DFT results

crystal & symmetry & case & functional & volume [Å³ per atom] & experiment \\
\hline
monoclinic Cd2SnSe3S & #8 & Cm order with 50% unlike pairs & PET-OMAD-S (machine-learned potential) & 26.9 & - \\
monoclinic dipotassium pentasulfide & #12 & - & DFT (LDA) & 22.5 & K2S5 (P212121): volume 26.66 Å³/atom (diffraction) \\
tetragonal calcium niobium oxide (Ca2NbO4) & #139 & - & DFT (LDA) & 13.0 & - \\
HfCoSi & R-3m & - & SevenNet-l3i5 (machine-learned potential) & 16.3 & - \\
alpha-silver gallate & #166 & +2.25% biaxial strain in the (0001) plane & DFT-r2SCAN & 12.5 & unstrained AgGaO2 (Pna21): volume 13.59 Å³/atom (293 K, diffraction) \\
Ge4SnSTe4 & R-3m & at 1 GPa & BEEF-vdW & 27.1 & - \\
tetragonal lithium thallium niobium oxide (Li2TlNbO4) & #121 & - & MS-PBEl & 14.6 & - \\
tetragonal intermetallic V8Ta & #139 & +1.5% biaxial strain in the (001) plane & MACE-MPA-0 (machine-learned potential) & 14.1 & - \\
orthorhombic intermetallic NbCr5Mo6 & #71 & - & PET-OMat-S (machine-learned potential) & 14.3 & - \\
trigonal scandium uranium cobalt germanide (Sc3UCo6Ge2) & #156 & +1% biaxial strain in the (0001) plane & PBEsol+SOC & 13.8 & - \\
monoclinic C20H28I2O4 & #14 & - & r2SCAN+D3(BJ) & 10.1 & - \\
ZnIn2GeO6 & R3 & -0.8% uniaxial strain along [0001] & MACE-MPA-0+D3(BJ) (machine-learned potential) & 11.4 & - \\
monoclinic caesium bismuth telluride & #12 & -1% biaxial strain in the (100) plane & DFT-PBEsol & 35.5 & unstrained CsBi4Te6 (C2/m): volume 36.49 Å³/atom (293 K, diffraction) \\
tetragonal zirconium tantalum nitride (Zr4TaN4) & #87 & +3% biaxial strain in the (001) plane & DFT-PBEsol & 13.3 & - \\
rhombohedral titanium niobium vanadium nitride (Ti3Nb2V2N7) & #160 & - & PET-MAD-S 1.6 (machine-learned potential) & 9.6 & - \\
orthorhombic NaBCl4 & #63 & - & DFT-PBEsol & 24.0 & - \\
monoclinic C20H14S2 & #14 & at 1 GPa & HSE06+D3 & 9.4 & C20H14S2 (P21/c) at ambient pressure: volume 10.11 Å³/atom (93 K, diffraction) \\
tetragonal intermetallic Mn2Ni2PdCu & #139 & I4/mmm order with 56% unlike pairs & DFT-r2SCAN & 12.8 & - \\
monoclinic Cd5BeS3Te3 & #8 & - & DFT-r2SCAN & 27.7 & - \\
monoclinic lead magnesium zinc selenide (Pb2MgZnSe4) & #6 & - & DFT-HSE06 & 31.3 & - \\
cubic elemental lead & #229 & +0.5% uniaxial strain along [001] & DFT-r2SCAN & 31.0 & unstrained Pb (Fm-3m): volume 30.32 Å³/atom (diffraction) \\
cubic intermetallic MgPtNiIn & #216 & at 2 GPa & TM & 15.2 & - \\
MgPd4Zn4 & I4/mmm & - & PET-OMat-S (machine-learned potential) & 15.0 & - \\
orthorhombic indium aluminum phosphide (InAl3P4) & #38 & +2% biaxial strain in the (100) plane & GFN1-xTB (tight binding) & 23.3 & - \\